Calculations on KAlO₂ in Pbca, no. 61 (+1.6% biaxial strain in the (001) plane) with HLE16 yield a calculated E_g^dir of 6.005 eV. Calculations on B₄N₂PAs in Cm, no. 8 with PBEsol yield a minimum optical phonon frequency ω_min at the Γ point (imaginary modes negative) of 162.5 cm⁻¹. With LDA, we obtain for Ca₂GeS₃ in C2/c, no. 15 a compression modulus of 64 GPa. Calculations on TaVSi in P-62m, no. 189 with r2SCAN+SOC yield a density of states within about 0.2 eV of the Fermi energy of 0.299 states/eV per atom, a highest spin moment of any atom of 1.295 Bohr magnetons and a maximum absolute local orbital moment of 0.017 Bohr magnetons. Calculations on AlH₃ in R-3c, no. 167 (at 10 GPa) with vdW-DF-C09 yield a calculated VBM–CBM gap of 2.66 eV. Measurements on AlH3 (R-3c) at ambient pressure find an optical gap of 3.72 eV (powder, UV-vis diffuse reflectance absorption edge). Calculations on L12-ordered AgCu₃ with HSE12s yield a VRH shear modulus G of 39.02 GPa, a modulus of elasticity (Hill average) of 104.0 GPa, a c11 of 130.7 GPa, a c12 of 90.06 GPa, a c44 of 60.26 GPa and a Poisson's ratio from the Hill-averaged bulk and shear moduli of 0.333. Calculations on La2Rh4CoBi3 in P-4m2 with MACE-MPA-0 (machine-learned potential) yield a minimum optical phonon frequency ω_min at the Γ point (imaginary modes negative) of 34.58 cm⁻¹. With MACE-MPA-0 (machine-learned potential), we obtain for Zr₂HfPdSi₄ in Pm, no. 6 (+2.4% uniaxial strain along [100]) a strain-induced change in total energy of 3.908 meV/atom and a stress along the uniaxial loading direction (positive for tension) of 2.934 GPa.